Simulation summary

formula  symmetry  system  observed  theory  remark  volume [Å³ per atom]
Cu₂AlGaS₄  I4̄, #82  m/n superlattice, m = 1, n = 1  -  BEEF-vdW  -  19.3
BaSrPb₄  P2/m, #10  m/n superlattice, m = 1, n = 1  -  r²SCAN  -  36.5
Nb₄PdIn  Cmmm, #65  -  -  PET-OMAD-S (machine-learned potential)  -  17.4
AgPtCu₂  P2/m, #10  m/n superlattice, m = 1, n = 1  -  PET-OMat-S (machine-learned potential)  -  14.4
LiHg2InSe2S2  C2  1 + 1 superlattice  -  GGA-PBEsol  -  25.5
LaAsTe  Pnma, #62  -  volume 28.05 Å³/atom (153 K, diffraction)  PET-MAD-S 1.6 (machine-learned potential)  -  29.5
TaZn₃  P6̄m2, #187  -  -  GGA-PBEsol  -  15.2
AgAuCu₂Co₂Sn₂  Pmmm, #47  m/n superlattice, m = 2, n = 2  -  HISS  doubtful: the cell isn't fully relaxed  16.0
RbKCu₂C₄  P4̄m2, #115  m/n superlattice, m = 1, n = 1  -  HSE06  -  24.8
Sc₄Mn₂Fe₂Si₃Ge  Pm, #6  m/n superlattice, m = 2, n = 2  -  PET-OMat-S (machine-learned potential)  -  15.6
BaCaPt₄Bi₂Sb₂  P2₁/m, #11  m/n superlattice, m = 2, n = 2  -  GGA-PBEsol  -  24.0
PbGe₅  P2₁/m, #11  -  -  PET-OMat-S (machine-learned potential)  -  27.0